Compound, Symmetry, Case, Theory, Remark, Result, expt.
InGaO3, R-3, -0.8% uniaxial strain along [1-100], GGA-PBEsol, -, strain energy 0.461 meV/atom; longitudinal stress in uniaxial tension (+) or compression (−) -1.653 GPa, -
orthorhombic SrZnAsI, "Pmm2, orthorhombic", -, PBE+D3(BJ), -, volume 37.6 A^3/atom, -
BiSbTe3, P21/m, +1% biaxial strain in the (001) plane, DFT-LDA, -, strain energy 1.281 meV/atom; average in-plane stress (tensile positive) 0.626 GPa, -
KRbO8I2, R-3m, -, LAK, -, "calculated direct gap Eg,dir 3.201 eV", -
orthorhombic SnGeTe2, "Pmn21, orthorhombic", -, rVV10, -, cell length a 4.399 angstrom; unit cell dimension b 12.26 angstrom; length of lattice vector c 4.747 angstrom; density 5.794 g/cm^3; mean nearest-neighbor separation 2.912 angstrom; shortest Te–X distance (X in the first shell) 2.807 angstrom, -
orthorhombic cadmium metastannate, -, "uniaxial [010] strain of +2.25%, laterally clamped", HSE06@PBE, -, "calculated direct gap Eg,dir 2.300 eV", unstrained CdSnO3 (Pnma): band gap = 3.0 eV (powder)
orthorhombic Ta2NbCN2, "Ima2, orthorhombic", -, PET-OMat-S (machine-learned potential), -, ΔEf -0.89 eV/atom, -
VReS2Se2, P3m1, -, PBE+D3(BJ), -, magnetization M 0.08 μB per atom, -
triclinic In3GaAlSb5, "P1, triclinic", P1 atomic arrangement with 47% mixed pairs, mBJ, -, orientationally averaged effective hole mass (harmonic average) 0.080 m₀, -
hexagonal SnSiO4, "P63, hexagonal", -, rSCAN, doubtful: it includes the strain energy of another functional's geometry, ΔEf -2.24 eV/atom, -
tetragonal Cu2Ga3Al3, "P-4m2, tetragonal", under an applied pressure of 10 GPa, GGA-PBEsol, -, cell length a 3.789 angstrom; length of lattice vector c 7.679 angstrom; density 6.283 g/cm^3; mean nearest-neighbor separation 2.679 angstrom; shortest Al–X distance (X in the first shell) 2.679 angstrom; longest Al–X distance (X = first-shell neighbor) 2.700 angstrom, -
tetragonal Ru5Cu2Al7, "P4/mmm, tetragonal", +1.6% equibiaxial strain in (001), r²SCAN, doubtful, strain energy 7.410 meV/atom, -
tetragonal InFeF6, "P42nm, tetragonal", -, r²SCAN, -, magnetization M 0.62 μB per atom, -
B1 potassium fluoride, -, uniaxially strained by +1% along [111], PBE+D3(BJ), -, strain energy 0.211 meV/atom; longitudinal stress in uniaxial tension (+) or compression (−) 0.358 GPa, -
wurtzite copper monochloride, "P63mc, hexagonal", uniaxially strained by -0.8% along [1-100], GGA-PBE, -, lowest zone-centre optic mode frequency (negative when imaginary) 35.52 cm⁻¹, -
rock-salt CdTe, Fm-3m, -, GGA-PBEsol, -, electronic density of states near the Fermi level (within about 0.2 eV) 0.410 states/eV per atom; avg. Fermi velocity vF 5.736 10⁵ m/s, -
monoclinic Ag5CuSn2, "Pm, monoclinic", uniaxially strained by -3.6% along [001], PBE+D3, -, electronic density of states near the Fermi level (within about 0.2 eV) 0.270 states/eV per atom, -
tetragonal Sr2HfRuO6, "I4/m, tetragonal", -, WC, -, volume 12.7 A^3/atom, -
1T-hafnium(IV) selenide, "P-3m1, trigonal", -1% equibiaxial strain in (0001), PET-MAD-S 1.6+D3(BJ) (machine-learned potential), -, lowest zone-centre optic mode frequency (negative when imaginary) 112.0 cm⁻¹, -
tetragonal SrPbSn2O6, "I-42m, tetragonal", uniaxially strained by -1% along [110], GGA-PBE, -, effective mass of electrons 0.44 m₀, -
HfZrP2Br2, -, "ultrathin sheet, at the lattice parameters of HfZrP2Cl2", GGA-PBE, doubtful, conduction band minimum below the vacuum level 4.53 eV, -
BiSbI6, -, "ultrathin sheet, uniaxial strain of +2% parallel to the shortest primitive vector, no Poisson relaxation", GGA-PBE, -, effective mass of electrons 0.56 m₀, -
monoclinic InSc5N6, "Cm, monoclinic", -, PET-MAD-S 1.6 (machine-learned potential), -, K0 154 GPa, -
trigonal TiSiC2, "P3m1, trigonal", uniaxially strained by -1% along [0001], HSE, -, calculated E_gap 1.94 eV, -
tetragonal strontium titanium oxide (SrTiO3), "P4mm, tetragonal", -, HSEsol, -, calculated E_gap 3.20 eV, "SrTiO3 (cubic perovskite, Pm-3m): band gap = 3.2 eV"
antimony(III) sulfide (Sb2S3), -, ultrathin sheet, GGA-PBE, -, valence band maximum below the vacuum level 5.89 eV, -
"tetragonal antimony(III,V) oxide (SbO2)", "P42/mnm, tetragonal", -, SevenNet-l3i5 (machine-learned potential), -, ΔEf -1.20 eV/atom, "SbO2 (Pna21): formation enthalpy = -453.6 kJ/mol (298 K, Kubaschewski thermochemical tables)"
rock-salt AlP, Fm-3m, -, GGA-PBEsol, -, K0 109 GPa, AlP (F-43m): bulk modulus = 95 GPa
WSbI, P-6m2, at 3 GPa, rev-vdW-DF2, -, cell length a 3.339 angstrom; length of lattice vector c 14.29 angstrom; density 10.41 g/cm^3; mean nearest-neighbor separation 2.790 angstrom; shortest W–X distance (X in the first shell) 2.776 angstrom; longest W–X distance (X = first-shell neighbor) 2.804 angstrom, -
tetragonal strontium hafnium selenide (SrHfSe3), "P4mm, tetragonal", -, GGA-PBEsol, -, volume 28.0 A^3/atom, -
2H-gold, -, -, DFT-LDA, -, lowest zone-centre optic mode frequency (negative when imaginary) 42.12 cm⁻¹, -
orthorhombic Mn2PtGa, "Pmmm, orthorhombic", uniaxially strained by +1% along [010], MACE-MPA-0 (machine-learned potential), -, volume 14.3 A^3/atom, -